Simulation summary

PET-OMAD-S (machine-learned potential) run on Ti4AuIn3 (P4/mmm), (110) surface plane, 8.3 Å film finished: E_surf = 1.39 J/m^2
HSEsol run on chalcopyrite CuAlSe2 (I-42d), Bi substituting for Al, 1 in 8 finished: calculated largest Eg near the Fermi energy = 1.812 eV, calculated energy gap between occupied and unoccupied states = 1.812 eV [experiment: undoped CuAlSe2 (I-42d): band gap = 2.67 eV (295 K)]
HSE06 hybrid DFT run on stannic selenide (SnSe2), sheet finished: VBM depth below vacuum = 6.58 eV
SCAN run on MgGa2SiN4 (I-42m), indium at the gallium position, 1 in 10 finished: calculated largest Eg near the Fermi energy = 3.037 eV, calculated energy gap between occupied and unoccupied states = 3.037 eV
DFT (PBEsol) run on MgScPt4Si2 (Amm2), copper at the platinum position (site 2 of 2), 1 in 12 finished: ΔE_sub = 1.11 eV
r2SCAN meta-GGA run on Ti3Nb2Cr2 (C2/m) finished: heat of formation = 0.16 eV per atom
DFT (PBEsol) run on Mo4Cr3 (P6/mmm), neutral vacant chromium site, 28-atom cell finished: mean density of states in a window of roughly ±0.4 eV centred on EF = 1.039 states/eV per atom
DFT-LDA run on ordered Ba0.5Ca0.5Au (Fm-3m) finished: cell volume per atom = 25.7 Å³ per atom